Calculated properties

## BaZnBi2 in I4/mmm, tetragonal
r2SCAN+rVV10 results
average volume per atom: 32 Å³ per atom

## V3SeCl7 in P6_3mc, hexagonal
r²SCAN results
average volume per atom: 23 Å³ per atom

## shandite-type Rh3Tl2S2
r2SCAN+rVV10 results
average volume per atom: 18 Å³ per atom

## PdSi26C27 in F-43m, cubic
r²SCAN results
average volume per atom: 10 Å³ per atom

## PdSe in P6_3/mmc, hexagonal
r2SCAN+rVV10 results
average volume per atom: 18 Å³ per atom
measured: PdSe (P42/mbc): volume = 19.50 Å³/atom (153 K, diffraction)

## ScRh3Sn2 in P-3m1
r²SCAN results
average volume per atom: 17 Å³ per atom

## TaPt12Ag3 in P4/mmm
r²SCAN results
average volume per atom: 16 Å³ per atom

## Ti3C2P in P6_3/mmc, hexagonal
r²SCAN results
average volume per atom: 12 Å³ per atom

## Cu16In7Al8SbSe16S16 in P1, triclinic
r2SCANh results
average volume per atom: 21 Å³ per atom

## Na2BeSiO4 in P2_1/c, monoclinic
r²SCAN results
average volume per atom: 11 Å³ per atom
measured: Na2BeSiO4 (Pca21): volume = 10.51 Å³/atom (diffraction)

## YAlTeO6 in P-31c
r²SCAN results
average volume per atom: 12 Å³ per atom

## Hg7Cd8AuTe8S8 in P1, triclinic
r2SCAN+rVV10 results
average volume per atom: 29 Å³ per atom

## Sc3Ga5O12 in Ia-3d, cubic
r²SCAN results
average volume per atom: 11 Å³ per atom

## La15ScGa16O48 in R32, rhombohedral
HSE results
average volume per atom: 12 Å³ per atom

## Bi2SeS2 in Pnma, orthorhombic
r2SCAN+rVV10 results
average volume per atom: 26 Å³ per atom

## Zr2O in P312, trigonal
r2SCAN+rVV10 results
average volume per atom: 16 Å³ per atom